Compound & Symmetry & Case & Theory & Bulk modulus B [GPa] & experiment \\
\hline
AuNbS2 & P63/mmc & - & DFT-r2SCAN & 115 & - \\
Pt$_{4}$Al & #87 & - & DFT-PBE & 223 & - \\
ErIrSn & #189 & - & DFT-PBE & 122 & - \\
LiC6 & P6/mmm & - & DFT-r2SCAN & 161 & - \\
Cr2SiB2 & Pmmn & - & DFT-r2SCAN & 237 & - \\
NbW$_{9}$ & #123 & - & DFT-r2SCAN & 305 & - \\
HfNbIr$_{4}$B$_{4}$ & #1 & - & DFT-r2SCAN & 286 & - \\
GdNi$_{2}$Si$_{2}$ & #139 & - & DFT-r2SCAN & 143 & - \\
NdNi2As2 & P4/nmm & - & DFT-PBE & 119 & - \\
Rb2Tl2Al3F13 & C2/m & - & r²SCAN+rVV10 & 46 & - \\
Li$_{8}$Pb$_{3}$ & #166 & - & DFT-r2SCAN & 27 & - \\
GdWNiB$_{6}$ & #44 & - & DFT-r2SCAN & 230 & - \\
CeAcF$_{6}$ & #11 & - & r²SCAN+rVV10 & 79 & - \\
Nb$_{3}$Ir & #223 & - & DFT-PBE & 222 & - \\
NaAlP$_{2}$S$_{6}$ & #43 & - & DFT-r2SCAN & 23 & - \\
RbCu2AuTe2 & C2/m & - & r²SCAN+rVV10 & 37 & - \\
BaSn$_{2}$P$_{2}$ & #194 & treated as non-magnetic & DFT-r2SCAN & 45 & - \\
Y2ScB5 & Cmcm & - & DFT-PBE & 109 & - \\
Ni$_{3}$In$_{4}$Ga & #166 & - & DFT-r2SCAN & 106 & - \\
SrPd2Hg & R-3m & - & DFT-r2SCAN & 86 & - \\
half-Heusler ScPdSb & - & - & DFT-r2SCAN & 109 & - \\
Ni2GaGe & P21 & - & DFT-r2SCAN & 159 & - \\
KLi$_{2}$WO$_{3}$F$_{3}$ & #146 & - & r²SCAN+rVV10 & 56 & - \\
VReO$_{6}$ & #4 & - & r²SCAN+rVV10 & 50 & - \\
SrRu2Si2 & I4/mmm & no spin & DFT-r2SCAN & 79 & - \\
Cu$_{2}$GaTe$_{3}$ & #9 & - & r²SCAN+rVV10 & 60 & - \\
SrB2O4 & C2/c & - & r²SCAN+rVV10 & 78 & - \\
ordered Cs$_{1.5}$Na$_{0.5}$Pb$_{4}$O$_{9}$ & #166 & - & r²SCAN+rVV10 & 43 & - \\
AuCu3-type YSn$_{3}$ & #221 & - & DFT-r2SCAN & 63 & - \\
LaEuSi$_{4}$ & #119 & - & DFT-r2SCAN & 73 & - \\
BiFeO$_{3}$ & #160 & - & r²SCAN+U & 103 & BiFeO3 (R3c): bulk modulus 100 GPa (powder, synchrotron XRD in a diamond anvil cell at room temperature) \\
BiAl2SbO6 & R3 & - & r²SCAN+rVV10 & 50 & - \\